Calculated properties

formula & space group & case & theory & remark & result & experimental value \\
\hline
PdPb2 intermetallic & I4/mcm, no. 140 & biaxial ε_∥ = -1%, (001) plane & optB86b-vdW & - & density of states within about 0.2 eV of the Fermi level 0.493 states/eV per atom; energy relative to the unstrained cell 1.739 meV/atom; mean in-plane stress, positive in tension -1.183 GPa & - \\
ordered HfSi0.5Ge0.5 & Pmmm, no. 47 & - & PET-OMAD-S (machine-learned potential) & - & bulk modulus 124 GPa & - \\
CdZnSSe & P3m1 & - & r²SCAN & - & mean electron mass 0.14 electron masses & - \\
NiRu2Zn intermetallic & P4/mmm, no. 123 & - & revPBE & - & volume 13.4 Å³ per atom & - \\
MnFeCo2Ni4 intermetallic & Pmm2, no. 25 & shear strain of +3% between the [010] and [001] directions & MEAM (force field) & - & energy relative to the unstrained cell 2.886 meV/atom; shear stress 2.738 GPa & - \\
palladium nickel silicide (PdNi3Si4) & Pm, no. 6 & +3% biaxial strain parallel to (001), zero out-of-plane strain & PBE & - & calculated band gap 0.00 eV & - \\
ordered Mg0.5Zn0.5Se & P3m1, no. 156 & biaxial ε_∥ = +1.6%, (0001) plane & PBEsol & - & volume 24.7 Å³ per atom & - \\
Fe5Pt2Ni3 & P2/m & at 8 GPa & PET-OMat-S (machine-learned potential) & - & volume 11.3 Å³ per atom & - \\
Ge1 Sb2 Se4 & - & isolated sheet, +1.5% in-plane biaxial strain & r²SCAN & doubtful: the gap is so narrow that the bands may be crossed or inverted & calculated smallest direct gap 0.405 eV & - \\
hafnium tungsten nitride (HfWN2) & P-6m2, no. 187 & P = 4 GPa & r²SCAN & - & volume 10.7 Å³ per atom & - \\
lithium magnesium phosphide (LiMgP) & P4/nmm, no. 129 & - & PBE & - & mean electron mass 0.43 electron masses & - \\
TaNb5Bi6 & Cm & - & r²SCAN & - & volume 23.0 Å³ per atom & - \\
strontium magnesium selenide (SrMgSe2) & R-3m, no. 166 & - & PBEsol & - & volume 24.8 Å³ per atom & - \\
wurtzite cadmium oxide & - & - & PBE & doubtful & elastic constant C44 18.76 GPa; Poisson's ratio (Hill average) 0.407; longitudinal speed of sound in a polycrystal 4.312 km/s; transverse speed of sound in a polycrystal 1.710 km/s; elastic Debye temperature 225.1 K & CdO (cubic, Fm-3m): Debye temperature = 415 K \\
lithium silver indium germanide (Li4AgInGe2) & R-3m, no. 166 & - & TPSS & - & density of states within about 0.2 eV of the Fermi level 0.315 states/eV per atom & - \\
Ge2 Ir1 Ni3 Si2 & Pm, no. 6 & biaxial ε_∥ = +2%, (001) plane & LDA & - & density of states within about 0.2 eV of the Fermi level 0.295 states/eV per atom; energy relative to the unstrained cell 8.687 meV/atom; mean in-plane stress, positive in tension 5.137 GPa & - \\
4H-silicon carbide & - & +2% biaxial strain parallel to (11-20), zero out-of-plane strain & GW (G0W0@PBEsol) & - & calculated band gap 2.86 eV & unstrained SiC (4H, P63mc): band gap = 3.2 eV (scanning tunnelling spectroscopy) \\
InBi & F-43m & +3% biaxial strain in the (110) plane & LDA & - & mean in-plane stress, positive in tension 1.829 GPa & - \\
tin monoxide & Pmn21, no. 31 & - & rVV10 & - & volume 19.7 Å³ per atom & SnO (P4/nmm): volume = 18.13 Å³/atom (296 K, diffraction) \\
Ba2Gd3Al9 intermetallic & R3m, no. 160 & - & PBE+U & - & largest spin moment on one atom 7.020 μB & - \\
TiAl3-type NbGa3 & - & - & PBE & doubtful & Drude plasma energy (mean over directions) 2.195 eV; Drude plasma energy (in the basal plane) 2.129 eV; resistivity times mean free path, ρλ (in the basal plane) 55.11 10⁻¹⁶ Ω m² & - \\
hafnium carbide & P63/mmc, no. 194 & initial structure: NiAs type & PET-MAD-S 1.6 (machine-learned potential) & - & elastic Debye temperature 434.4 K & HfC (NaCl type, Fm-3m): Debye temperature = 461 K (298 K, diffraction, X-ray Debye-Waller factors) \\
BaScBO3F2 & P-62c & - & SevenNet-0 (machine-learned potential) & - & energy of formation -3.32 eV per atom & - \\
Cd1 Mn1 O6 Si2 & C2/c, no. 15 & - & PBE+U & - & volume 13.0 Å³ per atom & - \\
Hf3ZrO8 & Cmmm & - & SevenNet-l3i5 (machine-learned potential) & - & energy of formation -3.42 eV per atom & - \\
Pb2AlBiO6 & Fm-3m & at 4 GPa & r²SCAN & - & volume 12.5 Å³ per atom & - \\
skutterudite iron triantimonide & - & shear strain of +4.5% between the [110] and [001] directions & PBEsol & - & largest spin moment on one atom 0.925 μB; energy relative to the unstrained cell 5.277 meV/atom; shear stress 1.586 GPa & - \\
YSc intermetallic & P-6m2, no. 187 & biaxial ε_∥ = +2.4%, (0001) plane & PBE & - & volume 29.8 Å³ per atom & - \\
Ge1 O4 Ti1 & F-43m, no. 216 & - & PBEsol & - & volume 23.0 Å³ per atom & - \\
L12 Ag3Au & Pm-3m & - & PET-OMAD-S (machine-learned potential) & - & volume 16.6 Å³ per atom & - \\
IrRhPt6 intermetallic & P-6m2, no. 187 & biaxial ε_∥ = -3.6%, (0001) plane & r²SCAN & - & strain normal to the (0001) plane 3.490 % & - \\
orthorhombic TiNiSi & - & - & PBEsol & - & density of states within about 0.4 eV of the Fermi level 0.533 states/eV per atom & - \\